ZrPtIn (F-43m); r²SCAN; lowest optical phonon frequency at Γ (imaginary shown as negative) 138.7 1/cm; direction-averaged CLTE at 300 K 7.966 ppm/°C; mean Gruneisen parameter ⟨γ⟩ (300 K) 1.662
BaMgGa3 (F222); MACE-MPA-0 (machine-learned potential); volume 24.4 Å³ per atom
TiS3 (Cmcm), -0.75% biaxial strain in the (010) plane; HSE06+D3(BJ); calculated band gap Eg 0.89 eV [observed: TiS3 (P21/m): optical gap = 1.07 eV (at an unstated temperature, from the photocurrent's spectrum, on interconnected ribbons)]
InAlP2 (R3m), +3% biaxial strain in the (11-20) plane; LDA (remark: doubtful: the result may owe much to the strain of another method's geometry); calculated minimum direct band gap 0.724 eV [observed: Al0.5In0.5P (alloy, F-43m): smallest direct gap = 2.69 eV (film, 5 K)]
orthorhombic ZnGeN2 (Pna21), [100] axis strained uniaxially by +2%; PBEsol; strain energy per atom 3.683 meV per atom; applied uniaxial stress (σ > 0 for tension) 5.249 GPa
LuAuSi (P63mc); HISS+SOC; calculated band gap Eg 0.00 eV
ordered GaP0.625Sb0.375 (Pm); PET-OMAD-S (machine-learned potential); volume 22.9 Å³ per atom
2H-SiC (P63mc), -1.6% uniaxial strain along [1-100]; r²SCAN; calculated band gap Eg 2.49 eV [observed: unstrained SiC (2H, P63mc): band gap = 3.3 eV (indirect)]
RuPt2Ag (P4/mmm); PET-OMAD-S (machine-learned potential); c44 87.47 GPa; Poisson's ratio (Voigt–Reuss–Hill average) 0.309; polycrystalline P-wave velocity 4.496 km/s; polycrystalline transverse sound velocity 2.365 km/s; Debye temperature from elastic constants 319.6 K
Au2SbAsS4 (P1); HSE06; calculated band gap Eg 1.42 eV
TaNbCo2Ge2 (P-4m2); RPA@r2SCAN; alloy formation enthalpy from the F-43m parent compounds NbCoGe and TaCoGe -4.575 meV per atom
C6H4ClNO2 (P1), under 2 GPa; r2SCANh; calculated band gap Eg 3.85 eV
SnPbGe3Si3 (Pm), -1% isotropic strain within the (001) plane; r²SCAN; lattice parameter a 5.814 angstrom; lattice constant b 4.080 angstrom; unit cell dimension c 8.287 angstrom; mass per unit volume 5.306 g/cm^3; mean nearest-neighbor separation 2.465 angstrom; shortest Pb nearest-neighbour distance 2.650 angstrom
Rb2CaThSe4 (P2/m); r²SCAN; lattice parameter a 7.495 angstrom; lattice constant b 4.386 angstrom; unit cell dimension c 8.330 angstrom; mass per unit volume 4.828 g/cm^3; mean nearest-neighbor separation 3.062 angstrom; cell angle beta (conventional cell) 107.6 °
RbCsY2Se4 (P-6m2); DD-PBE0; calculated minimum direct band gap 3.962 eV
In5As2Sb3 (Imm2), -1.5% biaxial strain in the (001) plane; HSE06; strain energy per atom 3.306 meV per atom; mean biaxial stress (tension positive) -1.115 GPa